Simulation summary

crystal, symmetry, system, experimental value, method, remark, result
GePbCSn, #25, -, -, PET-MAD-S 1.6 (machine-learned potential), doubtful: it relaxed to a cell whose proportions differ from the given one's by over 8%, formation energy 0.8 eV/atom
Ti2ZrBa3O9, #99, +1% biaxial strain in the (001) plane, -, rigid-ion Morse (force field), -, volume 14 Å³/atom
WVO5, #51, -, -, PET-OMat-S (machine-learned potential), -, bulk modulus 216 GPa
TiHfPb2O6, #107, -, -, RPBE, -, calculated smallest direct gap 2.656 eV
TlCl, #225, -, TlCl (Pm-3m): volume = 29.68 Å³/atom (diffraction), revPBE, -, volume 38 Å³/atom
NaInF4, R-3m, -, -, DFT-LDA, -, formation energy -2.8 eV/atom
MAX-phase AlTi2N, -, -3% biaxial strain in the (0001) plane, -, BLYP, -, density of states within about 0.2 eV of the Fermi level 0.456 states/eV per atom
CrMoO4, #35, -, -, r²SCAN, -, density of states within about 0.4 eV of the Fermi level 0.159 states/eV per atom; largest spin moment on one atom 2.707 μB
PbLa2Cu2O6, I4/mmm, -, -, PBE+D3, -, volume 14 Å³/atom
Ga2In3P5, #119, -1.2% uniaxial strain along [100], -, DFT-LDA, -, "hole mass (harmonic mean over directions) 0.167 m_e; energy relative to the unstrained cell 1.113 meV/atom; uniaxial stress, positive in tension -1.311 GPa"
Cs2AlGaS4, C2, -, -, rev-vdW-DF2, -, volume 31 Å³/atom
thortveitite-type Y2Si2O7, -, -, -, rSCAN, -, calculated smallest direct gap 5.358 eV